Computed values

Compound, Symmetry, System, lab value, Method, Remark, Result
Nb3GeN, "Cmcm, #63", neutral vacant N site (Va_N), -, r2SCAN, -, total magnetic moment difference (cell with one vacancy minus perfect cell) 0.00 μB
Al8In3CoSb12 (231) surface, "P1, #1", -, -, r2SCAN+rVV10, -, surface energy 0.71 J/m^2
In5Bi3, I4/mcm, (114) surface, -, RPBE, -, surface energy 0.17 J/m^2
MgAg2Br4, "I-42m, #121", -, -, G₀W₀@r2SCAN (with r2SCAN's spin-orbit coupling added), -, "calculated min. direct gap (G0W0, incl. SOC) 4.24 eV; calculated energy of the minimum direct gap above E_g in G₀W₀ with SO coupling 0.00 eV"
sulvanite NbCu3Te4, "P-43m, #215", -, -, HSE06, -, calculated VBM–CBM gap 0.37 eV
Sb4As3Se, "Pm, #6", -, -, r2SCAN+rVV10, -, mean atomic volume 25.7 Å3/atom
Ti6Sr2O11N2, "C2/m, #12", -, -, r2SCAN, -, net magnetization 0.00 μ_B/atom
V6Si5 (010) surface, "Ibam, #72", -, -, r2SCAN, -, surface energy 2.12 J/m^2
Pr2Zn, I4/mmm, "(107) surface, slab: large", -, RPBE, -, RPBE adsorption energy of H -0.72 eV
zinc orthostannate, "P4122, #91", -, -, HSE06, -, calculated VBM–CBM gap 3.24 eV
Fe2Co4GaSi, R-3m, (01-15) surface, -, r2SCAN, -, surface energy 2.61 J/m^2
NbCuN2, "R-3m, #166", -, -, HSE06, -, calculated smallest direct gap 1.46 eV
Ag2CuPTe4, I-4, -, -, HSE06, -, calculated VBM–CBM gap 0.48 eV
DyAl3C3, P63/mmc, (10-10) surface, -, the study of adsorption in HSE06+D4 (starting from r2SCAN's structures), at this coverage, ΔE_H* (HSE06+D4) -0.61 eV
Rh3La2Si5, "Ibam, #72", -, -, r2SCAN+rVV10, -, G-modulus 58 GPa; modulus of elasticity in tension 153 GPa
Tl3NaSe4, "P4/mcc, #124", -, -, HSE06, -, calculated VBM–CBM gap 1.48 eV
Ti3Zn2O, P4132, -, -, r2SCAN, -, G-modulus 102 GPa; modulus of elasticity in tension 249 GPa
Al3Ga28AsO48, "P1, #1", -, -, r2SCANh, -, net magnetization 0.00 μ_B/atom
potassium tritelluride (201) surface, "Pnma, #62", -, -, r2SCAN+rVV10, -, surface energy 0.26 J/m^2
Sn2Mg2AsP3 (210) surface, "C2, #5", -, -, r2SCAN+rVV10, -, surface energy 0.90 J/m^2
Ni7PbB16O32, "C2, #5", -, -, r2SCAN+U, -, bulk modulus B 181 GPa
Al2MoO6, P42/mnm, (110) surface, -, r2SCAN, -, ionization potential 7.49 eV
AlIn2As3, "I-4m2, #119", -, -, r2SCAN+rVV10, -, net magnetization 0.00 μ_B/atom
SnHf4Sr23O32, "Cmmm, #65", -, -, r2SCAN, -, formation enthalpy -3.10 eV/atom
Zn3Sr2O5, "Immm, #71", -, -, r2SCAN, -, mean atomic volume 12.9 Å3/atom
lead nickel vanadate, "I41cd, #110", -, -, r2SCAN+U, -, G-modulus 53 GPa; modulus of elasticity in tension 134 GPa
K3As2Te4, C2/c, (111) surface, -, r2SCAN, -, surface energy 0.16 J/m^2
ordered TiGa0.5Al0.5, "P4/mmm, #123", -, -, r2SCAN, -, net magnetization 0.00 μ_B/atom
Li2ZrI6, R-3, (0001) surface, -, "HSE06, as a correction to r2SCAN+rVV10", -, HSE06 ionisation potential (IP) 6.59 eV; electron affinity χ of the lowest-energy surface calculated with HSE06 4.14 eV
TaCuO3, "C2/m, #12", -, -, r2SCAN+U, -, net magnetization 0.00 μ_B/atom
Na3WN3, Cc, -, "volume 15.37 Å³/atom (293 K, diffraction)", r2SCAN+rVV10, -, mean atomic volume 15.0 Å3/atom
Rh5LaSi2, "Immm, #71", -, -, r2SCAN, -, mean atomic volume 16.1 Å3/atom